Al2 Ga3 P2 Sb3 [R3m, #160]; DFT-LDA (remark: doubtful: the gap is so narrow that the bands may be crossed or inverted); calculated minimum direct band gap: 0.061 eV
Mg2 Pb1 S2 Se2 Sn1 [Cm, #8], uniaxial strain ε = -2% along [001]; r²SCAN; calculated minimum direct band gap: 1.698 eV
lead metatantalate [P4/mmm, #123], uniaxial strain ε = +2.25% along [001]; r2SCAN0; calculated minimum direct band gap: 4.726 eV
MgZnO2 [C2/m], -1% uniaxial strain along [010]; HSEsol; calculated minimum direct band gap: 4.226 eV [expt.: MgZnO2 (alloy, P63mc): band gap = 4.5 eV (film)]